Formula, Symmetry, Case, Theory, Remark, Result, experiment
monoclinic PtS4V, P2/m, -, PBE+rVV10L, doubtful: it includes the strain energy of another functional's geometry, formation enthalpy -0.57 eV atom⁻¹, -
monoclinic Ca3Cu2O6Zn, P2/m, cell parameters taken from Ca3CdCu2O6, DFT-PBE, -, average nearest-neighbor distance ⟨dNN⟩ 2.125 Å; mean distance between the zinc site and the 4 closest atoms 2.045 Å, -
hexagonal Br2ITl3, P-6m2, +0.5% uniaxial strain parallel to [0001], DFT-PBEsol, -, theoretical Eg^dir 1.619 eV, -
orthorhombic CaCdO4Zn2, Amm2, (010)-plane biaxial strain: +1.5%, DFT-HSE06, -, theoretical Eg^dir 2.288 eV, -
orthorhombic O3PbZr, Amm2, -, CHGNet 0.3.0 (machine-learned potential), -, volume 15.3 Å³/atom, volume = 14.36 Å³/atom (diffraction)
orthorhombic As2Ga2In3P3, Imm2, "+1.5% biaxial strain in (010), no Poisson relaxation", DFT-HSE06, -, theoretical bandgap energy 1.14 eV, -
trigonal ordered Si0.5Ge0.5, P3m1, +3.6% uniaxial strain parallel to [11-20], GFN1-xTB (tight binding), -, energy relative to the unstrained structure 9.221 meV/atom; uniaxial stress σ (positive in tension) 3.355 GPa, -
chalcopyrite GaLiTe2, -, -, PBE+D3, -, elastic modulus C13 29.83 GPa; elastic modulus C33 48.43 GPa; elastic modulus C44 22.59 GPa; Hill-averaged Poisson ratio 0.306; vL (polycrystal) 3.487 km s⁻¹; transverse acoustic velocity vT in polycrystalline form 1.845 km s⁻¹, -
zincblende ClCu, -, (110)-plane biaxial strain: +1.5%, DFT-PBE, -, volume 20.2 Å³/atom, unstrained ClCu (F-43m): volume = 19.90 Å³/atom (diffraction)
rock-salt ZrN, Fm-3m, -, DFT-r2SCAN, -, elastic modulus C44 124.1 GPa; Hill-averaged Poisson ratio 0.252; vL (polycrystal) 8.093 km s⁻¹; transverse acoustic velocity vT in polycrystalline form 4.662 km s⁻¹; θD from the mean sound velocity 671.9 K, "C44 = 138 GPa (rock salt), Poisson's ratio = 0.25, Debye temperature = 515 K (B1, calorimetric, computed per mole of metal atoms only, low-temperature specific heat)"
trigonal CoNiPt2, P3m1, -, DFT (LDA), -, magnetization M 0.77 μB/atom, -
WC-type MoP, -, -0.8% uniaxial strain parallel to [0001], SevenNet-0 (machine-learned potential), -, volume 14.6 Å³/atom, unstrained MoP (P-6m2): volume = 14.35 Å³/atom (diffraction)
Sc2RuFeO6, C2/m, -, SCAN, doubtful: it includes the strain energy of another functional's geometry, formation enthalpy -2.09 eV atom⁻¹, -
AlNbO4, Pbcn, +2.4% biaxial strain in the (001) plane, DFT (LDA), -, CBM effective mass 1.05 m0, -
monoclinic BaCaO6Ti2, Pm, at a pressure of 12 GPa, PW91, -, harmonic average of the effective mass of holes over crystal directions 1.146 m0, -
Fe2PtPd, Pmmm, -, PET-OMat-S (machine-learned potential), without LO-TO splitting, highest optical phonon frequency at Γ 225 cm^-1, -
AlInO3, R-3, -, SevenNet-0 (machine-learned potential), -, lowest Γ-point phonon frequency excluding acoustic modes (imaginary reported as negative) 129.6 cm^-1, -
hexagonal MoSi2, -, -, DFT-r2SCAN, -, formation enthalpy -0.44 eV atom⁻¹, "MoSi2 (I4/mmm): formation enthalpy = -31 kcal/mol, or -0.448 eV/atom (298 K)"
orthorhombic Cd2Mg2S3Te, Pmmm, -, DFT-r2SCAN, -, lattice parameter a 3.902 Å; unit-cell edge length b 5.571 Å; c lattice constant 7.842 Å; crystal density 4.844 g/cm^3; average nearest-neighbor distance ⟨dNN⟩ 2.703 Å; min. Cd–1NN distance 2.640 Å, -
In3GaSe3S, P3m1, at 1 GPa, HSEsol, -, theoretical bandgap energy 1.23 eV, -
orthorhombic Hf2MoSi4Ti, Pmmm, at a pressure of 4 GPa, DFT-PBE, -, volume 15.6 Å³/atom, -
orthorhombic AsGaIn2P2, Imm2, (001)-plane biaxial strain: +0.75%, PET-MAD-S 1.6+D3(BJ) (machine-learned potential), -, volume 24.5 Å³/atom, -
orthorhombic AlInN4Sc2, Pmmm, -, PET-MAD-S 1.6 (machine-learned potential), -, modulus of rigidity (Hill average) 149.2 GPa; VRH Young's modulus 359.5 GPa; Hill-averaged Poisson ratio 0.205; vL (polycrystal) 8.581 km s⁻¹; transverse acoustic velocity vT in polycrystalline form 5.226 km s⁻¹; θD from the mean sound velocity 774.3 K, -
trigonal Se, P3_121, -, PET-OMat-S+D3(BJ) (machine-learned potential), -, volume 25.3 Å³/atom, volume = 26.10 Å³/atom (diffraction)
hexagonal O2Si, P6_222, at a pressure of 2.5 GPa, DFT-PBE, -, CBM effective mass 0.52 m0, "O2Si (amorphous): electron mass = 0.5 m_e (film, tunnelling effective mass, thermally grown thin oxide, Fowler-Nordheim tunnelling)"
cubic AlIr, Pm-3m, cell parameters taken from NiAl, PET-OMAD-S (machine-learned potential), -, K0 426 GPa, -
HgMg3S3Se, P3m1, -, DFT-PBE, doubtful, mean clamped-ion dielectric constant 5.300, -
cubic Ca3Cu8, Im-3m, -, MACE-MPA-0 (machine-learned potential), without LO-TO splitting, highest optical phonon frequency at Γ 212 cm^-1, -
rhombohedral Li2MoO6Sn, R-3, -, WC, -, theoretical Eg^dir 2.786 eV, -
orthorhombic MoSi6VW, Fmm2, -, DFT-r2SCAN, -, DOS within ~0.2 eV of EF 0.311 states/eV per atom, -
Hf5CN4, R-3m, -, DFT-PBE, -, DOS within ~0.2 eV of EF 0.306 states/eV per atom, -
orthorhombic RhRu11, Amm2, -, GFN1-xTB (tight binding), -, K0 212 GPa, -